{"compound": "triclinic SnC2N2S2", "space_group": "No. 2", "method": "HLE16", "calculated width of the largest electronic gap close to E_F [eV]": 3.064, "calculated electronic gap between occupied and empty levels [eV]": 3.064, "experiment": "optical gap = 3.37 eV (powder, diffuse reflectance)"}
{"compound": "L12 zirconium trialuminide(111) surface", "system": "thickness t = 7.1 Å", "method": "DFT (LDA)", "remark": "doubtful: it includes the strain energy of another functional's geometry", "surface energy [J/m2]": 1.37}
{"compound": "cubic Ni3Rh(111) surface", "space_group": "No. 221", "system": "thickness t = 4.1 Å", "method": "hybrid DFT (HSE06)", "remark": "doubtful: the run may have ended in a false, metastable or unconverged electronic or spin state", "N(E) within ~0.2 eV of E_F [states/eV per atom]": 0.275, "spin polarisation in the vicinity of the Fermi level [%]": -9.77, "highest spin magnetic moment among all atomic sites [μB]": 1.194}
{"compound": "tetragonal magnesium cyanamide (MgCN2)", "space_group": "No. 122", "system": "(110) slab, thickness t = 12.6 Å", "method": "DFT (PBEsol)", "remark": "doubtful: the cells may differ in a second way, such as a distortion that only some of them made, so their differences needn't come from the stated change", "surface energy [J/m2]": 0.31}
{"compound": "tetragonal Co4Ir", "space_group": "No. 139", "system": "neutral H in an interstitial position, Co-rich case, periodic cell with 25 atoms", "method": "MACE-MPA-0 (machine-learned potential)", "E_f [eV]": 0.08}
{"compound": "orthorhombic Ga3PtSr", "space_group": "No. 63", "method": "DFT (PBEsol)", "V/N [A^3/atom]": 19.7}
{"compound": "hexagonal Bi2Si3O9", "space_group": "No. 176", "system": "Er substituting for Bi, substitution level 1/4", "method": "CAM-B3LYP", "remark": "doubtful", "calculated width of the largest electronic gap close to E_F [eV]": 8.081}
{"compound": "triclinic Ti3Zr4N7", "space_group": "No. 2", "system": "neutral Ti on the Zr site (site 1 of 2), periodic cell with 28 atoms", "method": "DFT (r2SCAN)", "N(E) within ~0.4 eV of E_F [states/eV per atom]": 0.394}
{"compound": "FrAsH", "space_group": "C2/m", "system": "(010) surface, 11.5 Å film", "method": "DFT (r2SCAN)", "ionization energy [eV]": 2.01}
{"compound": "PtNi2", "space_group": "I41/amd", "system": "(001) surface, 16.5 Å film", "method": "DFT (r2SCAN)", "E_vac − E_F [eV]": 5.22}
{"compound": "copper(II) orthovanadate (Cu3V2O8)", "system": "film, in (001) orientation,, slab thickness of about 12 Å", "method": "DFT (PBEsol)", "total magnetic moment per atom [μ_B/atom]": 0.08}
{"compound": "tetragonal Al5Y4La(101) surface", "space_group": "No. 123", "system": "thickness t = 10.6 Å", "method": "DFT (r2SCAN)", "mean NN distance [angstrom]": 3.065, "film thickness (nucleus to nucleus) [angstrom]": 9.691, "closest atom–atom distance [angstrom]": 2.996}